DFT results

crystal	symmetry	system	functional	remark	calculated energy band gap [eV]	expt.
gamma-TiAl	-	-	BLYP	-	0.0	TiAl (phase not stated): band gap 0 eV (metallic, no gap)
cubic perovskite BaPbO<sub>3</sub>	-	-	HSE06	-	0.0	-
Y<sub>4</sub>AlGaSn<sub>4</sub>	#59	superlattice with a 2 + 2 repeat	HISS	-	0.0	-
InSnCu<sub>2</sub>	#164	superlattice with a 4 + 4 repeat	HSE06	-	0.0	-
TaNbMn2Ni4	P4/mmm	1 + 1 superlattice	WC	-	0.0	-
C11b Cr2Al	I4/mmm	-	HSE06	-	0.0	-
ScHBr2	P63/mmc	-	HSEsol	-	3.4	-
Pb<sub>2</sub>CdS<sub>3</sub>	#71	-	LC-ωPBE+SOC	-	4.7	-
Ag<sub>3</sub>Al	#59	-	PBEsol	-	0.0	-
SnSeS	#24	superlattice with a 1 + 1 repeat	HSE06	-	2.7	SnSeS (alloy, P-3m1): band gap 1.59 eV (nanostructure, diffuse reflectance)
Zn<sub>2</sub>Sn<sub>2</sub>Ge<sub>2</sub>P<sub>2</sub>BiAs	#1	superlattice with a 1 + 1 repeat	HISS	doubtful	0.5	-
Cd4CoCu3	P4/mmm	-	HSE06	-	0.0	-
Ca<sub>2</sub>Co<sub>2</sub>SnSi	#99	superlattice with a 1 + 1 repeat	PBEsol+DMFT	-	0.0	-
Sr<sub>2</sub>LiAgIn<sub>4</sub>Sn<sub>2</sub>	#39	superlattice with a 2 + 2 repeat	TASK	-	0.0	-
body-centered cubic Ta	-	-	HSE06	-	0.0	band gap 0 eV (a metal, no gap)
WFeCo<sub>4</sub>	#216	-	HSE06	-	0.0	-